Simulation summary

scandium copper gallium oxide (ScCu2GaO4) [P-3m1] was studied in hybrid DFT (HSE06), where its calculated electronic band gap equals 2.28 eV. HgZnSTe [Pmm2] (-0.8% biaxial strain in the (001) plane) was studied in DFT (PBE), where its calculated electronic band gap equals 0.00 eV. BaHfNi4Al6 intermetallic [P6/mmm] was studied in LDA (VWN), where its calculated electronic band gap equals 0.00 eV. CsBrF [I4/mmm] (-0.75% biaxial strain in the (001) plane) was studied in DFT (PBE), where its calculated electronic band gap equals 2.37 eV. Within HSE06@PBE, Al2AsSb [P3m1] (-1% biaxial strain in the (0001) plane) is found to have a calculated electronic band gap of 1.00 eV. Within DFT (r2SCAN), HfTi3O8 [C2/m] (+0.75% uniaxial strain along [001]) is found to have a calculated electronic band gap of 2.33 eV. Ge2BiSbSe5 [Cm] was studied in HSE03 (remark: doubtful: the k-points may have missed a band edge, or a crossing of bands), where its calculated electronic band gap equals 0.25 eV. Within WC, lead cadmium hydride (PbCdH4) [P4/mmm] (at 6 GPa) is found to have a calculated electronic band gap of 0.00 eV. Within DFT (LDA), Be3CS [P3m1] (-1.2% biaxial strain in the (0001) plane) is found to have a calculated electronic band gap of 1.40 eV. B3Al2Sb5 [I-4m2] (+1% biaxial strain in the (001) plane) was studied in optB88-vdW, where its calculated electronic band gap equals 0.20 eV. GeSi2 [C2/m] (+3.6% uniaxial strain along [100]) was studied in PBE0, where its calculated electronic band gap equals 1.46 eV. Experimentally, PbS0.5Se0.5 (alloy, Fm-3m) has a band gap of 0.33 eV (300 K). Pb2SSe [P4/mmm] was studied in DFT (LDA), where its calculated electronic band gap equals 0.25 eV. GeSi5 [P3m1] (+2.25% biaxial strain in the (0001) plane) was studied in HSE06@PBE, where its calculated electronic band gap equals 0.95 eV. Within HSE06@PBE, TaNbO5 [P2/m] is found to have a calculated electronic band gap of 3.79 eV. Experiment gives MgO2 (Pa-3) an optical gap of 4.41 eV (nanostructure, UV-Vis absorption). MgO2 [R-3m] was studied in HSE06@PBE, where its calculated electronic band gap equals 4.71 eV. Within HSE06@PBE, scheelite-type strontium tungsten oxide (+2.4% uniaxial strain along [001]) is found to have a calculated electronic band gap of 6.24 eV. Within DFT (PBEsol), Li4Fe4As3Bi [P4mm] (-0.8% uniaxial strain along [001]) is found to have a calculated electronic band gap of 0.00 eV. Within PBE0@PBE, sodium antimony hexafluoride (NaSbF6) [Fm-3m] is found to have a calculated electronic band gap of 8.22 eV. Within DFT (PBEsol), niobium hafnium oxide (Nb3HfO8) [C222] (on the lattice of Nb3TiO8) is found to have a calculated electronic band gap of 0.00 eV. In the lab, unstrained InSe (γ, R3m) shows a band gap of 1.26 eV (single crystal, 300 K, direct). Within PBE0@PBE, gamma-indium(II) selenide (+3% uniaxial strain along [0001], other dimensions held) is found to have a calculated electronic band gap of 1.37 eV. Within GW (G₀W₀@PBE), Ga3YN4 [P3m1] is found to have a calculated electronic band gap of 2.45 eV. cubic perovskite strontium zirconium oxide was studied in DFT (LDA), where its calculated electronic band gap equals 3.34 eV. tungsten molybdenum oxide (W2MoO9) [Cmmm] was studied in DFT (r2SCAN), where its calculated electronic band gap equals 0.52 eV. CrCl2 [Pnn2] was studied in PBE0, where its calculated electronic band gap equals 3.43 eV. When GeO2 (rutile, P42/mnm) is measured, the band gap is 4.68 eV (10 K, optical absorption). Within hybrid DFT (HSE06), pyrite-type germanium oxide is found to have a calculated electronic band gap of 2.37 eV. SSeI4 [Cmmm] (at 1 GPa) was studied in PBE0@PBE, where its calculated electronic band gap equals 1.87 eV. SnSiO4 [Cmmm] (-0.75% biaxial strain in the (010) plane) was studied in GW (G₀W₀@LDA), where its calculated electronic band gap equals 4.52 eV. Ga2AlN2Sb [I-4m2] was studied in DFT (PBE), where its calculated electronic band gap equals 0.00 eV. barium magnesium selenide (BaMgSe2) [R-3m] (at 4 GPa) was studied in PBE+D4, where its calculated electronic band gap equals 1.48 eV. Experiment gives unstrained Cr2O3 (R-3c) a band gap of 3.4 eV. Cr2O3 [R-3c] (+1% biaxial strain in the (10-10) plane) was studied in r2SCAN+rVV10, where its calculated electronic band gap equals 2.43 eV. Within DFT (LDA), Hg2Cd2SeSTe2 [Pmm2] (+1% biaxial strain in the (001) plane, other dimensions held) is found to have a calculated electronic band gap of 0.00 eV. In the lab, Sn3N4 (γ, spinel, Fd-3m) at ambient pressure shows a band gap of 1.55 eV. Within DFT (PBEsol), spinel Sn3N4 [Fd-3m] (at 9 GPa) is found to have a calculated electronic band gap of 0.96 eV.